DFT results

According to hybrid DFT (HSE06), the ScAu2Si(001) surface [Cmcm] (6.9-Å-thick slab) has a calculated VBM–CBM gap of 0.00 eV. According to hybrid DFT (HSE06), the (100) surface of Ag5F4Br [I4/m] (3.9 Å film) has a calculated VBM–CBM gap of 2.37 eV. At the hybrid DFT (HSE06) level, a sheet of Sn2HfSiO6 [R3] (3 layers) shows a calculated VBM–CBM gap of 2.95 eV. At the HSE06+D3 level, Bi2SSeCl2 [Cm] shows a calculated VBM–CBM gap of 2.10 eV. According to HSE12s, the (010) surface of VMo3 [Immm] (4.4 Å film) has a calculated VBM–CBM gap of 0.00 eV. At the HISS+SOC level, BeTl2SiTe4 [I-42m] shows a calculated VBM–CBM gap of 0.69 eV. According to HSE12, Nb2RhAl3 [P6_3/mmc] has a calculated VBM–CBM gap of 0.00 eV. According to TM, a free-standing 2D crystal of In6Ga2TeSe7 [Cm] (1 ML) has a calculated VBM–CBM gap of 1.75 eV. At the hybrid DFT (HSE06) level, the CaAg4ZnGa2(10-10) surface [R-3m] (3.9-Å-thick slab) shows a calculated VBM–CBM gap of 0.00 eV. At the GAM level, a (100)-oriented film of BaRh2GeP (~8 Å thick, outermost Rh replaced by Co) shows a calculated VBM–CBM gap of 0.00 eV. At the HSE06+D3(BJ) level, Zr4I4Br3Cl [P1] shows a calculated VBM–CBM gap of 0.75 eV. At the HISS+SOC level, the (110) surface of InGaNAs [Pmc21] (6.6 Å film) shows a calculated VBM–CBM gap of 1.92 eV. According to HISS, the Y3PdIn2Al3(10-10) surface [P-62m] (12.3-Å-thick slab) has a calculated VBM–CBM gap of 0.00 eV. At the hybrid DFT (HSE06) level, the TaAlB(100) surface [Cmcm] (6.6-Å-thick slab) shows a calculated VBM–CBM gap of 0.00 eV. At the DFT (PBEsol) level, the LaRhPtAl2(100) surface [P4/nmm] (4.3-Å-thick slab) shows a calculated VBM–CBM gap of 0.00 eV. At the DFT (r2SCAN) level, the CaRhBi(100) surface [Pnma] (7.3-Å-thick slab) shows a calculated VBM–CBM gap of 0.00 eV. At the HISS level, Li2CdSiS4 [I-4] shows a calculated VBM–CBM gap of 4.90 eV. When Li2CdSiS4 (orthorhombic, Pmn21) is measured, the band gap is 3.76 eV. At the hybrid DFT (HSE06) level, the (110) surface of zircon-type ScVO4 [I41/amd] (7.2 Å film) shows a calculated VBM–CBM gap of 4.03 eV. In experiments on bulk ScVO4 (I41/amd), the optical gap is 3.49 eV (77 K, lowest band of the luminescence excitation spectrum). According to DFT (PBEsol), the Fe8Ni(100) surface [I4/mmm] (8.4-Å-thick slab) has a calculated VBM–CBM gap of 0.00 eV. At the hybrid DFT (HSE06) level, the (001) surface of NaScGe2O6 [C2/c] (8.0 Å film) shows a calculated VBM–CBM gap of 3.46 eV. According to hybrid DFT (HSE06), the (100) surface of LuFe2Si2 [I4/mmm] (7.7 Å film) has a calculated VBM–CBM gap of 0.00 eV. According to PBEsol0, Sn3GeRuP4 [P1] has a calculated VBM–CBM gap of 2.13 eV. At the optPBE-vdW level, In4PAsSb2 [Amm2] shows a calculated VBM–CBM gap of 0.00 eV. At the DFT (r2SCAN) level, Zr2TiCu [P4/mmm] shows a calculated VBM–CBM gap of 0.00 eV.